{"formula": "trigonal ScAlGaN3", "sg": "P3m1, no. 156", "xc": "PBE", "lowest q = 0 optical phonon frequency ν_opt (minus sign if imaginary) [cm^-1]": 142.6}
{"formula": "K2CaC2O6", "sg": "R-3m", "xc": "PBEsol", "remark": "without LO-TO splitting", "maximum zone-center phonon frequency (no LO-TO splitting) [cm^-1]": 1419, "observed": "highest zone-centre phonon = 1401 cm⁻¹ (Raman spectroscopy)"}
{"formula": "Ti2AlC MAX phase", "sg": "P63/mmc", "case": "-1.5% biaxial strain in the (0001) plane", "xc": "PBEsol", "strain component in the direction normal to (0001) [%]": 0.705}
{"formula": "cubic ZrLi", "sg": "Pm-3m, no. 221", "xc": "r²SCAN", "remark": "without LO-TO splitting", "maximum zone-center phonon frequency (no LO-TO splitting) [cm^-1]": 400}